Li2Cu5Si4O14 (P-1): calculated and measured properties

### Volume
| source | value | notes |
|---|---|---|
| r2SCAN+U | 10.81 Å³/atom | calculated |
| r²SCAN | 10.83 Å³/atom | calculated |
| HSE06 | 11.09 Å³/atom | calculated |
| r2SCAN+U+rVV10 | 10.61 Å³/atom | calculated |
| lab | 10.82 Å³/atom | diffraction |